Simulation summary

PBEsol predicts that FePd2Ge3 in Pnma, orthorhombic has a maximum local magnetic moment of 1.21 μB, a magnetisation μ0M of 0.00 T, an unsigned degree of spin polarisation at EF of 0.00 % and a lowest energy among non-FM spin configurations, referenced to FM of -11 meV per magnetic atom.
r2SCAN predicts that NbV3Cr4Al4 in P-3m1 (remark: the magnetic order is undecided) has a maximum local magnetic moment of 3.14 μB, a magnetisation μ0M of 0.26 T and an unsigned degree of spin polarisation at EF of 81 %.
r²SCAN+U predicts that FeVO4 in P-421m has a maximum local magnetic moment of 3.92 μB, a magnetisation μ0M of 0.00 T and a lowest energy among non-FM spin configurations, referenced to FM of -74 meV per magnetic atom. In experiments on FeVO4 (P-1), the ordered moment is 4.51 μB (for Fe, the largest of three sites, along the ellipse's major axis, at 2 K, by neutron diffraction).
r²SCAN+rVV10 predicts that TiGeNbTe4 in P-1, triclinic has a maximum local magnetic moment of 0.37 μB, a magnetisation μ0M of 0.00 T, an unsigned degree of spin polarisation at EF of 0.00 % and a lowest energy among non-FM spin configurations, referenced to FM of -7 meV per magnetic atom.
r2SCAN predicts that Ba4CuO4 in R-3m (remark: the magnetic order is undecided) has a maximum local magnetic moment of 0.04 μB, a magnetisation μ0M of 0.05 T and an unsigned degree of spin polarisation at EF of 74 %.
r2SCAN predicts that TiCrMnC in P4/mmm, tetragonal has a maximum local magnetic moment of 2.86 μB, a magnetisation μ0M of 0.42 T and an unsigned degree of spin polarisation at EF of 29 %.
r2SCAN predicts that Fe2CuGe in P63/mcm, hexagonal has a maximum local magnetic moment of 2.71 μB, a magnetisation μ0M of 1.23 T, an unsigned degree of spin polarisation at EF of 28 % and a lowest energy among non-FM spin configurations, referenced to FM of 28 meV per magnetic atom.
r²SCAN+U gives Li4Pb3Ni3Nb2O16 in P1, triclinic a maximum local magnetic moment of 1.68 μB, a magnetisation μ0M of 0.00 T and a lowest energy among non-FM spin configurations, referenced to FM of -2 meV per magnetic atom.
r²SCAN+rVV10 gives Fe2SiO3Se in I4/mmm a maximum local magnetic moment of 3.22 μB, a magnetisation μ0M of 0.00 T and a lowest energy among non-FM spin configurations, referenced to FM of -63 meV per magnetic atom.
r2SCAN gives Sr2FeAuS4 in Cmcm, orthorhombic a maximum local magnetic moment of 3.65 μB, a magnetisation μ0M of 0.00 T and a lowest energy among non-FM spin configurations, referenced to FM of -37 meV per magnetic atom.
r2SCAN predicts that LiMn2Sn in I4/mmm, tetragonal has a maximum local magnetic moment of 4.04 μB, a magnetisation μ0M of 0.00 T, an unsigned degree of spin polarisation at EF of 0.00 % and a lowest energy among non-FM spin configurations, referenced to FM of -56.9 meV per magnetic atom.
r2SCAN gives Sr2ZrReO6 in I4/m, tetragonal a maximum local magnetic moment of 1.34 μB, a magnetisation μ0M of 0.00 T and a lowest energy among non-FM spin configurations, referenced to FM of -101 meV per magnetic atom.